Calculated properties

formula & symmetry & theory & formation energy [eV atom⁻¹] & experiment \\
\hline
ITeY & Pmmn, #59 & r2SCAN+rVV10 & -1.7 & - \\
AuBa$_2$Sb & Fm$\bar{3}$m, #225 & HSE06 & -1.0 & - \\
Al$_{10}$Si$_2$W$_3$ & Cm, #8 & PBE & -0.1 & - \\
CaI$_3$NZr & P2$_1$/c, #14 & r2SCAN+rVV10 & -1.7 & - \\
Zr2Nb6C7 & P4332 & r²SCAN & -0.8 & - \\
ZnTe (zinc telluride) & P4$_2$/mnm, #136 & r2SCAN+rVV10 & -0.5 & ZnTe (F-43m): formation enthalpy -119.2 kJ/mol (experimental value from handbooks) \\
HK$_2$O$_4$Ta & Cm, #8 & r²SCAN & -2.4 & - \\
K2AcNb3O9 & P4/mmm & r²SCAN & -3.0 & - \\